Ir4In3Sn3 (P2/m) was studied in GGA-PBEsol, where its θ_D from the mean sound velocity equals 252.7 K.

Within SevenNet-0 (machine-learned potential), NSc3 (R-3c, no. 167) (-1.5% biaxial strain in the (10-10) plane) is found to have a V/N of 18.2 Å³/atom.

antimony pentoxide (C2/c, no. 15) was studied in MACE-MPA-0 (machine-learned potential), where its V/N equals 12.0 Å³/atom. Measurements on it find a volume of 11.37 Å³/atom (diffraction).

Co4N (Pm-3m) (-2% uniaxial strain along [001]) was studied in GGA-PBEsol, where its energy difference ΔE with respect to the unstrained lattice equals 4.996 meV per atom and its uniaxial stress σ (positive in tension) equals -8.369 GPa.

CuZn7 (Fmmm, no. 69) (-4.5% biaxial strain in the (010) plane, other dimensions held) was studied in GGA-PBEsol, where its energy difference ΔE with respect to the unstrained lattice equals 43.35 meV per atom and its average in-plane stress (tensile positive) equals -13.07 GPa.

Within rSCAN, Al4As3P (Amm2, no. 38) is found to have an average electron effective mass of 0.31 m₀.

Within HSE06+D3(BJ), Bi6GeTe10 (R-3m, no. 166) (-1.2% biaxial strain in the (0001) plane) is found to have a calculated band gap E_g of 1.06 eV.

Within HSE06 hybrid DFT, tungsten disilicide (Pnma, no. 62) (-0.8% biaxial strain in the (001) plane) is found to have a calculated band gap E_g of 0.00 eV. When WSi2 (hexagonal, P6222) is measured, the band gap is 0.4 eV (film, resistivity vs temperature).

Within r2SCAN+D3(BJ), Se4Sn2Te2Zr (P-3m1, no. 164) is found to have a density of 5.907 g/cm³, a mean nearest-neighbour distance of 2.766 Å, an a of 3.898 Å, a c-axis lattice parameter of 19.22 Å and a mean distance between the tin site and the 6 closest atoms of 2.821 Å.

AgCd2Cu3Se4Si2Te4 (C2, no. 5) was studied in PBEsol+D3(BJ) (remark: doubtful: the gap is so narrow that the bands may be crossed or inverted), where its calculated minimum direct energy gap equals 0.123 eV.

Within GGA-PBEsol, Ba2S2Te2Zr (I4/mmm, no. 139) (+1.5% uniaxial strain along [001]) is found to have an energy difference ΔE with respect to the unstrained lattice of 1.511 meV per atom and a uniaxial stress σ (positive in tension) of 1.075 GPa.

Within GGA-PBEsol, Ca3Fe2O4Cl2 (I4/mmm) (on the lattice of Sr3Fe2O4Cl2) is found to have a net magnetic moment μ of 0.59 μB/atom.

Nb11V (Cmmm, no. 65) was studied in r2SCAN meta-GGA, where its calculated band gap E_g equals 0.00 eV.

CoCr3 (Pm-3n, no. 223) (-1.6% uniaxial strain along [001]) was studied in r2SCAN meta-GGA, where its electronic DOS in a window of about ±0.2 eV centered on the Fermi energy equals 0.830 states/eV per atom, its near-E_F spin polarization equals 5.06 % and its maximum local spin moment equals 1.453 μB.

Within GGA-PBEsol, Cr5Ir (P4/mmm) (at 8 GPa) (remark: doubtful) is found to have a net magnetic moment μ of 0.05 μB/atom.

Within HSE06 hybrid DFT, Co2Pt5Sn (I4/mmm, no. 139) (on the lattice of Ni5Co2Sn) is found to have an electronic DOS in a window of about ±0.2 eV centered on the Fermi energy of 0.254 states/eV per atom, a near-E_F spin polarization of 3.21 % and a maximum local spin moment of 2.084 μB.

Within SOGGA, AlCoIr (F-43m, no. 216) is found to have a net magnetic moment μ of 0.71 μB/atom.

ZrFeRu4 (F-43m) was studied in SevenNet-0 (machine-learned potential), where its arithmetic mean of the Voigt and Reuss shear moduli equals 11.85 GPa, its aggregate Young's modulus Y (VRH) equals 34.93 GPa, its second-order elastic constant C11 equals 242.1 GPa, its second-order elastic constant C12 equals 212.8 GPa, its second-order elastic constant C44 equals 10.29 GPa and its Poisson's ratio (Voigt–Reuss–Hill average) equals 0.474.

Zr2CoZn (P4/mmm) was studied in PET-OMat-S (machine-learned potential) (remark: not the ground state; without LO-TO splitting), where its highest optical phonon frequency at Γ equals 198 cm⁻¹.

Within vdW-DF, ruthenium tetroxide (C2/c, no. 15) (remark: doubtful) is found to have a hole effective mass m_h* harmonically averaged over directions of 4.410 m₀.

Within GGA-PBEsol, AgIn5S7Se (R3m, no. 160) is found to have an enthalpy of formation of -0.54 eV per atom.

B2 CoGa (Pm-3m) (at 15 GPa) was studied in HISS, where its electronic DOS in a window of about ±0.2 eV centered on the Fermi energy equals 0.225 states/eV per atom and its average electron speed at the Fermi level equals 4.124 10⁵ m/s.

CoFe4Pt3 (C2/m, no. 12) was studied in SevenNet-l3i5 (machine-learned potential), where its V/N equals 13.4 Å³/atom.

Ca4Mg2As2BiSb (Cm) was studied in r2SCAN meta-GGA, where its a equals 16.59 Å, its lattice parameter b equals 4.430 Å, its c-axis lattice parameter equals 7.728 Å, its density equals 4.031 g/cm³, its mean nearest-neighbour distance equals 2.828 Å and its β angle of the conventional unit cell equals 90.23 °.